With HSE06+D3, we obtain for C5H9NO6S in P-1 (+1.5% uniaxial strain along [001]) a cell parameter a of 5.632 angstrom, a length of lattice vector b of 8.913 angstrom, a c lattice constant of 9.763 angstrom, a density ρ of 1.627 g cm⁻³, a mean NN distance of 1.135 angstrom and a minimum first-shell distance around H of 1.015 angstrom. Measurements on C5H9NO6S (P-1) find a = 5.655, b = 8.87, c = 9.734 Å (100 K, X-ray diffraction, on the paper's own axes).
Calculations on Au2SnSb in P4/mmm, no. 123 (uniaxially strained by +0.8% along [110]) with PET-MAD-S 1.6 (machine-learned potential) yield an E(ε) − E(0) of 0.458 meV per atom and a longitudinal stress in uniaxial tension (+) or compression (−) of 0.829 GPa.
With r2SCAN, we obtain for HfZrTi2Si8 in Pm (-1.6% biaxial strain in the (100) plane) an atomic volume of 15 Å³/atom.
With PET-MAD-S 1.6 (machine-learned potential), we obtain for Ga3AlN3Sb in Pm a minimum optical phonon frequency ω_min at the Γ point (imaginary modes negative) of 81.32 cm-1.
With SevenNet-0 (machine-learned potential), we obtain for Al3Cu4 in I4/mmm, no. 139 (uniaxially strained by -1% along [001]) an atomic volume of 13 Å³/atom.
Calculations on Hf2CN in P4/mmm, no. 123 with revTPSS yield an electronic DOS in a window of about ±0.4 eV centered on the Fermi energy of 0.206 states/eV per atom.
With r²SCAN+rVV10, we obtain for ZrCrSb in Pnma, no. 62 an enthalpy of formation of -0.5 eV/atom.
Calculations on Ta2TiSi2C5 in P3m1, no. 156 with SevenNet-0 (machine-learned potential) yield an atomic volume of 12 Å³/atom.
Calculations on ordered PbGe0.25Si1.75 in P3m1, no. 156 (at p = 8 GPa) with HSE06 yield a theoretical VBM–CBM gap of 0.0 eV.
Calculations on KAu2PSe4 in I222 with WC yield an electron band mass of 0.68 m_0.
With GLLB-SC, we obtain for NaNbWO6 in P-42_1m, no. 113 (+1% (001) biaxial strain, out-of-plane dimension fixed) (remark: doubtful) an electron band mass of 2.43 m_0.
With HSE06, we obtain for epsilon-Bi2O3 in Pccn (+1% uniaxial strain along [100]) a strong optical absorption onset E_onset at 10 μm⁻¹ of 4.125 eV, a reflectivity at 589 nm of 15.73 %, a RI at 589 nm of 2.314, an Im(ñ) at 589 nm of 0.000, a RI at 193 nm of 2.458 and an Im(ñ) at 193 nm of 1.539. Experimentally, unstrained Bi2O3 (cubic) has a refractive index of 2.42 (at 589 nm).
Calculations on ZnV2O4 in I41/amd (at 6 GPa) with r2SCAN yield a net spin moment of 0.0 Bohr magnetons per atom.
Calculations on Ni5Cu3 in R-3m with SevenNet-0 (machine-learned potential) yield a C44 of 52.53 GPa, a ν_VRH of 0.345, a polycrystalline longitudinal sound velocity of 5.416 km s⁻¹, a speed of sound (shear waves, polycrystal) of 2.632 km s⁻¹ and an elastic-constant Debye temperature T_D of 395.2 K.
Calculations on Ta2W3 in I4/mmm, no. 139 with PET-OMat-S (machine-learned potential) yield an atomic volume of 17 Å³/atom.
Calculations on YGeTeO6 in P312, no. 149 with r²SCAN+rVV10 (remark: doubtful: the average over energy may be far from the value at the Fermi level itself, and can even change the other way) yield an electronic DOS in a window of about ±0.2 eV centered on the Fermi energy of 0.480 states/eV per atom.